Calculated properties

crystal & space group & case & measured & method & average volume per atom [Å^3/atom] \\
\hline
Ni-Cu-Al compound NiCuAl2 & No. 160 & - & - & PET-OMAD-S (machine-learned potential) & 13 \\
B2 CuSc & No. 221 & - & volume = 17.26 Å³/atom (diffraction) & PBEsol & 17 \\
anatase TiO2 & No. 141 & - & volume = 11.37 Å³/atom (298 K, diffraction) & GFN1-xTB (tight binding) & 10 \\
scandium lead sulfide (ScPb3S4) & No. 221 & - & - & PBEsol & 24 \\
ordered Cd0.5Hg0.5Se & No. 156 & - & - & PET-OMat-S (machine-learned potential) & 30 \\
yttrium gallium nitride (YGaN2) & No. 115 & biaxial ε_∥ = +0.75%, (110) plane & - & PW91 & 15 \\
PtCu3 & Pm-3m & +1.5% biaxial strain in the (111) plane & - & MEAM (force field) & 13 \\
zinc-blende AlAs & F-43m & +4.5% uniaxial strain along [001] & unstrained AlAs (F-43m): volume = 22.67 Å³/atom (diffraction) & PBEsol & 23 \\
YMg & R-3m & - & YMg (Pm-3m): volume = 27.37 Å³/atom (diffraction) & PBEsol & 27 \\
Zn2BeS2Se & No. 156 & - & - & PET-OMat-S (machine-learned potential) & 19 \\
ScInN2 & P4/mmm & 1 + 1 superlattice & - & PBEsol & 12 \\
HfSiS & No. 129 & - & volume = 16.52 Å³/atom (diffraction) & PET-OMAD-S (machine-learned potential) & 16 \\
Ba & Im-3m & at 3 GPa & Ba (Im-3m) at ambient pressure: volume = 62.50 Å³/atom (5 K, diffraction) & LDA & 41 \\
B1 LiCl & - & at a pressure of 6 GPa & LiCl (Fm-3m) at ambient pressure: volume = 17.00 Å³/atom (diffraction) & PET-MAD-S 1.6+D3(BJ) (machine-learned potential) & 14 \\
AlB2N3 & No. 36 & - & - & LDA & 7 \\
Ca3BN3 & P4/mmm & -1.2% biaxial strain in the (001) plane & unstrained Ca3BN3 (P4/mmm): volume = 14.78 Å³/atom (diffraction) & SevenNet-l3i5 (machine-learned potential) & 15 \\
cassiterite (SnO2) & - & - & volume = 11.91 Å³/atom (diffraction) & PBEsol & 12 \\
clausthalite (PbSe) & - & - & volume = 28.45 Å³/atom (120 K, diffraction) & PBE & 30 \\
B6P & No. 166 & biaxial ε_∥ = +2.4%, (0001) plane & - & WC & 9 \\
AlB2-type VB2 & P6/mmm & at 5 GPa & VB2 (P6/mmm) at ambient pressure: volume = 7.82 Å³/atom (diffraction) & PBEsol & 8 \\
indium gallium nitride (InGa2N3) & No. 156 & - & - & LDA & 12 \\
TiGeSb & P4/nmm & - & volume = 18.76 Å³/atom (295 K, diffraction) & rev-vdW-DF2 & 19 \\
6H-SiC & - & biaxial ε_∥ = +0.8%, (11-20) plane & unstrained SiC (6-layer polytype, P63mc): volume = 10.36 Å³/atom (diffraction) & PBEsol & 10 \\
ordered Sc0.5Al0.5N & No. 166 & biaxial ε_∥ = +1.6%, (0001) plane & - & PBEsol & 10 \\